Simulation summary

1. Cd3TeO5 [#4]: r²SCAN+rVV10 mean atomic volume 13.8 Å³/atom
2. GdCo [#166]: r2SCAN meta-GGA mean atomic volume 23.3 Å³/atom
3. BaZnTi2N4 [#40]: r2SCAN meta-GGA mean atomic volume 16.7 Å³/atom
4. scandia [#72], ISPIN = 1: r2SCAN meta-GGA mean atomic volume 12.2 Å³/atom; vs expt.: Sc2O3 (Ia-3): volume 11.92 Å³/atom (diffraction)
5. GaO [Pnnm]: r²SCAN+rVV10 mean atomic volume 14.9 Å³/atom
6. Ni2FeSbO6 [#146]: PBE0 mean atomic volume 10.5 Å³/atom
7. Cu3Nb2Tc2O12 [#201]: r²SCAN+U mean atomic volume 11.0 Å³/atom
8. In33As28S7 [#146]: r²SCAN+rVV10 mean atomic volume 28.2 Å³/atom
9. Cr3Rh5 [#38]: r2SCAN meta-GGA mean atomic volume 13.5 Å³/atom
10. La2MoO6 [#2]: r2SCAN meta-GGA mean atomic volume 14.7 Å³/atom; vs expt.: La2MoO6 (I-42m): volume 14.85 Å³/atom (diffraction)
11. Na2NbSe3 [P-1]: r²SCAN+rVV10 mean atomic volume 22.5 Å³/atom
12. PdCrSe3 [#162]: r²SCAN+rVV10 mean atomic volume 19.9 Å³/atom